DFT results

The (11-20) surface of Ga4AlP3As2 (space group R3m) (5.9 Å film) was studied in HISS+SOC, where its calculated E<sub>g</sub>^dir equals 1.387 eV.

Within mBEEF, Ag<sub>2</sub>In<sub>2</sub>GeO<sub>6</sub> (space group C2/m) is found to have a calculated E<sub>g</sub>^dir of 1.090 eV.

Zn2GeTe4 (space group I-42m) was studied in HSEsol, where its calculated E<sub>g</sub>^dir equals 1.732 eV.

Within HISS, the (100) Cs2HgSnTe4 surface (space group I-42m) (slab thickness = 13.5 Å) is found to have a calculated E<sub>g</sub>^dir of 2.033 eV.

famatinite-type In<sub>0.25</sub>Ga<sub>0.75</sub>N was studied in DFT-LDA, where its calculated E<sub>g</sub>^dir equals 1.158 eV. When In0.25Ga0.75N (alloy, wurtzite, P63mc) is measured, the band gap is 2.71 eV (film, spectroscopic ellipsometry).

Within HSE06 hybrid DFT, the (001) surface of NaIn2I3 (space group Immm) (14.3 Å film) is found to have a calculated E<sub>g</sub>^dir of 2.619 eV.

Within HSE06 hybrid DFT, AgCd<sub>2</sub>GaSe<sub>4</sub> (space group Cm) is found to have a calculated E<sub>g</sub>^dir of 0.646 eV. When AgCd2GaSe4 (Pmn21) is measured, the band gap is 1.7 eV (293 K, optical absorption edge).

Within HSE06+D3, a sheet of Sn5S6Se4 (space group C2/m) (1 layer) is found to have a calculated E<sub>g</sub>^dir of 1.877 eV. When bulk SnS1.2Se0.8 (alloy, P-3m1) is measured, the band gap is 1.71 eV (300 K, piezoreflectance).

scheelite-type KTcO<sub>4</sub> (space group I4<sub>1</sub>/a) was studied in HSE06 hybrid DFT, where its calculated E<sub>g</sub>^dir equals 4.771 eV.

the BiInSe<sub>3</sub> (1 0 0) surface (space group Pnma) (9.8 Å film) was studied in HSE06 hybrid DFT, where its calculated E<sub>g</sub>^dir equals 1.576 eV.

Within HISS, BaMg<sub>2</sub>Bi<sub>2</sub> (space group I4/mmm) is found to have a calculated E<sub>g</sub>^dir of 1.018 eV and a directional harmonic mean hole mass ⟨1/m<sub>h</sub>*⟩⁻¹ of 0.175 m_0.

the ordered HgSn<sub>0.5</sub>Si<sub>0.5</sub>As<sub>2</sub> (1 0 0) surface (space group I-4) (15.0 Å film) was studied in HISS, where its calculated E<sub>g</sub>^dir equals 1.242 eV.